Q: What does GGA-PBEsol give for a slab model of the (110) surface of Ag3CuAl2 (slab thickness of about 9 Å, indexed in the ordered cell, Ag atoms nearest the surface replaced with Pt)?
A: The mean distance to the nearest neighbour is 2.532 Å, the height between the outermost atoms is 6.630 Å and the distance from a replaced site to the nearest atom of the rest of the film is 2.371 Å.

Q: What does HSE06+D3(BJ) give for VSe2 (P-6m2)?
A: The largest spin moment on one atom is 1.348 μB.

Task: estimate the HISS result for LuScS2Br2 (Pmm2).
Answer: calculated smallest direct gap 3.824 eV and hole mass (harmonic mean over directions) 0.600 m_e

Task: estimate the r²SCAN result for substitutional Ir on the Cu site (IrCu) (site 1 of 3) in Cu2C3S3 (P-1) (1 in every 8 substituted).
Answer: lattice constant a 3.912 Å, lattice constant b 8.212 Å, lattice constant c 8.467 Å, mean distance from the doped site to its 4 nearest neighbours 2.252 Å and change in volume per atom 1.332 %

Task: estimate the PET-OMat-S (machine-learned potential) result for Hf3MoC3N (Amm2).
Answer: volume 11.8 Å³/atom

Task: estimate the r²SCAN result for the (001) surface of Ru4Ni (Immm) (6.5 Å film).
Answer: work function 4.23 eV

Q: What does LDA give for the neutral Sn vacancy (VSn) (site 1 of 5) in Sn5Ge4Si (Cm) (periodic cell with 30 atoms)?
A: The density of states within about 0.4 eV of the Fermi level is 0.244 states/eV per atom.

Task: estimate the HSE result for the (110) face of La2STe2 (Cmc2_1) (8.7 Å slab).
Answer: mean distance to the nearest neighbour 2.878 Å, distance between the film's outermost nuclei 8.442 Å and shortest distance between two atoms 2.644 Å

Task: estimate the r2SCAN+rVV10 result for the (001) face of Rh4Ni (I4/mmm) (18.2 Å slab).
Answer: surface energy 3.11 J/m2

Q: What does HSE give for a slab model of the (110) surface of RhNiCuGa (~8 Å thick) (remark: doubtful)?
A: The density of states within about 0.2 eV of the Fermi level is 0.365 states/eV per atom.

When Ti3GaO (Cmcm) is measured, a = 3.095, b = 10.644, c = 8.321 Å (on the paper's own axes).
Task: estimate the r²SCAN result for Ti3GaO (Cmcm).
Answer: lattice constant a 3.110 Å, lattice constant b 10.54 Å, lattice constant c 8.228 Å, density 5.649 g/cm³, mean distance to the nearest neighbour 2.214 Å and mean distance from Ga to its 8 nearest neighbours 2.657 Å

Task: estimate the r2SCAN+SOC result for SnGe3 (Imm2).
Answer: density of states within about 0.2 eV of the Fermi level 0.031 states/eV per atom